orthorhombic Fe2InB2 (Cmmm) | r²SCAN (remark: not the ground state) | softest optical mode frequency at q = 0 (negative if unstable) 108.0 cm-1
cubic CaAlF6 (Fm-3m) | LDA | average volume per atom 16 Å3/atom
BeZnGeSiAs4 (I-4) | GGA-PBEsol | ΔHf -0.2 eV per atom
cubic MgTiAuAg (F-43m) | r²SCAN | ΔHf -0.3 eV per atom
trigonal FrCu3S2 (P-3m1) | TM | hole eff. mass (directional harmonic avg.) 0.608 m0
zinc-blende SiGe (F-43m), +3.6% biaxial strain in the (111) plane, other dimensions held | Tersoff (force field) | E(ε) − E(0) 34.66 meV/atom | average in-plane normal stress (+ tensile, − compressive) 6.700 GPa
orthorhombic WAu5 (Cmmm) | r²SCAN | D(E) averaged from about 0.2 eV below to about 0.2 eV above EF 0.701 states/eV per atom
Pb (Fm-3m) | EAM (force field) | average volume per atom 30 Å3/atom [expt.: volume = 30.32 Å³/atom (diffraction)]
trigonal MgZn3Se3Te (P3m1) | DD-r²SCANH | calculated minimum direct energy gap 1.965 eV
TaV2MoO6 (R3), at 2.5 GPa | r²SCAN+rVV10 (remark: doubtful) | average volume per atom 11 Å3/atom
rhombohedral SrCaBr2 (R-3m), -1.5% axial strain in the [1-100] direction | GGA-PBEsol | softest optical mode frequency at q = 0 (negative if unstable) 31.51 cm-1
hexagonal Nb2Si (P63/mmc) | r²SCAN | ρ0λ along c 12.14 10⁻¹⁶ Ω m²
trigonal In3Al3NP5 (P3m1) | LDA | ΔHf -0.3 eV per atom
tetragonal LiCu2BiS4 (I-42m), biaxially strained by +1.5% in the (001) plane | PET-MAD-S 1.6 (machine-learned potential) | average volume per atom 21 Å3/atom
monoclinic SrLi2GeS2Se2 (C2) | r²SCAN+rVV10 | CBM effective mass 0.41 m0
trigonal RbNaPdC2 (P3m1) | GGA-PBEsol (remark: doubtful) | static dielectric constant ε0 14